First-principles data

Task: estimate the r2SCAN+rVV10 result for EuPbS2 (space group No. 166).
Answer: largest single-site spin moment (m_max) 6.515 Bohr magnetons

Task: estimate the r2SCAN meta-GGA result for LaVF6 (space group No. 67).
Answer: largest single-site spin moment (m_max) 1.860 Bohr magnetons

Task: estimate the r2SCAN meta-GGA result for LaTiAl2O6 (space group No. 44) (cell parameters taken from LaYAl2O6).
Answer: largest single-site spin moment (m_max) 0.914 Bohr magnetons

Q: What does PBE+U give for Na4PdCrO5 (space group No. 63)?
A: The largest single-site spin moment (m_max) is 2.130 Bohr magnetons.

Task: estimate the DFT (PBE) result for FeNiHg4 (space group No. 180).
Answer: largest single-site spin moment (m_max) 2.730 Bohr magnetons

Task: estimate the HSEsol result for CuPbF6 (space group No. 2).
Answer: largest single-site spin moment (m_max) 0.849 Bohr magnetons

Q: What does PBE+U give for Li2CuFeF7 (space group No. 74)?
A: The largest single-site spin moment (m_max) is 4.410 Bohr magnetons.

Q: What does HSE06 hybrid DFT give for LaRu2BiO6 (space group No. 155)?
A: The largest single-site spin moment (m_max) is 0.793 Bohr magnetons.

Q: What does r2SCAN meta-GGA give for MnRh2O4 (space group Fd-3m)?
A: The largest single-site spin moment (m_max) is 4.430 Bohr magnetons.

Q: What does r2SCAN meta-GGA give for CsMoIn2F6 (space group No. 225)?
A: The largest single-site spin moment (m_max) is 2.549 Bohr magnetons.

Task: estimate the PBE+D2 result for Mn2STe (space group P-6m2) (+3.6% shear strain between [11-20] and [0001]) (remark: doubtful: differences from other cells or methods may come from unequal k-meshes, smearings or other settings).
Answer: largest single-site spin moment (m_max) 3.853 Bohr magnetons

Task: estimate the DFT-LDA result for IrMn (space group P4/mmm) (+1.5% uniaxial strain along [110]) (remark: doubtful).
Answer: largest single-site spin moment (m_max) 0.782 Bohr magnetons

Task: estimate the DFT (PBE) result for Zn2Mn3O8 (space group No. 12).
Answer: largest single-site spin moment (m_max) 2.747 Bohr magnetons

Q: What does PBE+U give for RbFe2F7 (space group No. 65)?
A: The largest single-site spin moment (m_max) is 4.410 Bohr magnetons.

Task: estimate the DFT-LDA result for an isolated sheet of CrPSe4 (isotropic in-plane strain of +3%).
Answer: largest single-site spin moment (m_max) 3.188 Bohr magnetons

Task: estimate the r2SCAN meta-GGA result for Ba2RhVO6 (space group Fm-3m).
Answer: largest single-site spin moment (m_max) 0.000 Bohr magnetons

Task: estimate the DFT (PBE) result for Cr5AgGa3 (space group No. 193).
Answer: largest single-site spin moment (m_max) 2.800 Bohr magnetons

Q: What does DFT (PBEsol) give for RuAg2 (space group No. 225)?
A: The largest single-site spin moment (m_max) is 1.622 Bohr magnetons.

Task: estimate the r2SCAN meta-GGA result for double perovskite La2MnIrO6.
Answer: largest single-site spin moment (m_max) 4.240 Bohr magnetons

Task: estimate the HSE06 hybrid DFT result for Cr2AlNbTe6 (space group No. 146).
Answer: largest single-site spin moment (m_max) 3.209 Bohr magnetons

Task: estimate the SCAN result for Bi2FeAlO6 (space group No. 146) (uniaxial strain ε = +3% along [0001]).
Answer: largest single-site spin moment (m_max) 4.059 Bohr magnetons

Task: estimate the DFT-LDA result for LiMnAs (space group No. 129) (biaxially strained by +1% in the (001) plane, cell otherwise fixed).
Answer: largest single-site spin moment (m_max) 3.264 Bohr magnetons
Experimentally, unstrained LiMnAs (tetragonal, antiferromagnetic, P4/nmm) has an ordered moment of 3.72 μB (for Mn, 1.6 K, neutron powder diffraction).

Q: What does DFT (PBE) give for spinel MnCr2S4 (space group Fd-3m) (on the lattice of HgCr2S4) (remark: doubtful)?
A: The largest single-site spin moment (m_max) is 4.153 Bohr magnetons.
Experimentally, unstrained MnCr2S4 (Fd-3m) has an ordered moment of 4.7 μB (powder, for Mn, 4.2 K, neutron diffraction).

Task: estimate the r2SCAN meta-GGA result for ScCd3MnO6 (space group No. 167).
Answer: largest single-site spin moment (m_max) 3.710 Bohr magnetons

Q: What does r2SCAN+rVV10 give for As2CoAlO6 (space group No. 25)?
A: The largest single-site spin moment (m_max) is 2.915 Bohr magnetons.

Task: estimate the DFT (PBEsol) result for Li2MgMn3O8 (space group No. 166).
Answer: largest single-site spin moment (m_max) 2.766 Bohr magnetons
Measurements on Li2MgMn3O8 (cation-ordered cubic spinel, P4332) find an ordered moment of 3 μB (powder, for Mn, 1.8 K, SQUID magnetisation isotherm up to 7 T).

Q: What does HSEsol give for LiNiP2O7 (space group C2) (+0.8% biaxial strain in the (100) plane)?
A: The largest single-site spin moment (m_max) is 0.950 Bohr magnetons.

Task: estimate the PBE+U result for Co3TeO6 (cobalt orthotellurate) (space group No. 2).
Answer: largest single-site spin moment (m_max) 2.720 Bohr magnetons
As measured, Co3TeO6 (R3) has an ordered moment of 2.87 μB (for Co, 1.5 K, neutron powder diffraction).

Task: estimate the r2SCANh result for HgV2P4O14 (space group No. 2) (-3% biaxial strain parallel to (010)).
Answer: largest single-site spin moment (m_max) 1.845 Bohr magnetons

Task: estimate the DFT (PBEsol) result for PbVO3 (space group No. 99) (+1.5% biaxial strain parallel to (001)).
Answer: largest single-site spin moment (m_max) 0.887 Bohr magnetons, strain-induced change in total energy 2.931 meV/atom and average in-plane stress (tensile positive) 2.175 GPa

Task: estimate the LDA (VWN)+U result for MnBi2S4 (space group No. 166).
Answer: largest single-site spin moment (m_max) 4.544 Bohr magnetons

Task: estimate the DFT-LDA result for LiNbO3-type manganese metatitanate (+3% biaxial strain parallel to (0001)).
Answer: largest single-site spin moment (m_max) 4.644 Bohr magnetons
As measured, unstrained MnTiO3 (R3c) has an ordered moment of 3.9 μB (for Mn, 2 K, neutron diffraction).